DFT results

sulvanite-type copper tantalum sulfide was studied in HSEsol, where its volume equals 21 Å³/atom.
BaLa$_{2}$IrPdPt (Cmcm) was studied in r²SCAN+rVV10, where its volume equals 26 Å³/atom.
Within r²SCAN+U, MgVSiO4 (P4122) is found to have a volume of 10 Å³/atom.
Sm3BeAlO7 (P63) was studied in r²SCAN, where its volume equals 13 Å³/atom.
Ta$_{2}$Re$_{5}$GeB$_{2}$ (P4/mbm) was studied in r²SCAN, where its volume equals 13 Å³/atom.
Within r²SCAN, AuHf7O16 (P1) (no spin) is found to have a volume of 11 Å³/atom.
Within r²SCAN, Rb$_{3}$Nb$_{8}$O$_{12}$ (I4mm) is found to have a volume of 15 Å³/atom.
TaAgAl (Cmme) was studied in r²SCAN, where its volume equals 17 Å³/atom.
When CdTe (F-43m) is measured, the volume is 34.01 Å³/atom (diffraction). cubic cadmium telluride was studied in r²SCAN+rVV10, where its volume equals 35 Å³/atom.
Within r²SCAN, ZrAsP (P4/nmm) is found to have a volume of 18 Å³/atom.
K$_{24}$Bi$_{7}$AuCl$_{48}$ (P$\bar{1}$) was studied in HSEsol, where its volume equals 31 Å³/atom.
Within r²SCAN+U, Ba8MgMn3O12 (Pm) is found to have a volume of 18 Å³/atom.
Within r²SCAN, Ta$_{4}$Ni$_{2}$Pt$_{3}$ (Immm) is found to have a volume of 15 Å³/atom.
Dy$_{4}$OsIn (F$\bar{4}$3m) was studied in r²SCAN, where its volume equals 26 Å³/atom.
Within r²SCAN, ZnRe2N4 (P63/mmc) is found to have a volume of 11 Å³/atom.
Experimentally, Mg3Si4O10(OH)2 (P-1) has a volume of 10.12 Å³/atom (diffraction). Mg$_{3}$Si$_{4}$O$_{10}$(OH)$_{2}$ (P$\bar{1}$) was studied in r²SCAN, where its volume equals 11 Å³/atom.
IrTa$_{3}$W$_{2}$CN$_{3}$ (Pmm2) was studied in PBEsol, where its volume equals 11 Å³/atom.
Within r²SCAN, sodium trisilicate (C2/c) is found to have a volume of 10 Å³/atom.
Within HSE06, Sr2TiVO6 (I4/mmm) is found to have a volume of 12 Å³/atom.
BaB$_{3}$N$_{4}$H (Pnma) was studied in r²SCAN, where its volume equals 13 Å³/atom.
Within r²SCAN+rVV10, RbGa$_{2}$Al$_{5}$O$_{2}$N$_{6}$ (I$\bar{4}$m2) is found to have a volume of 11 Å³/atom.
Within r²SCAN, Li4Ca3Si2N6 (P-1) is found to have a volume of 11 Å³/atom.
Tl$_{3}$PbAl$_{7}$S$_{13}$ (R3c) was studied in r²SCAN, where its volume equals 27 Å³/atom.
SrCa3Ni13 (R3m) was studied in r²SCAN, where its volume equals 15 Å³/atom.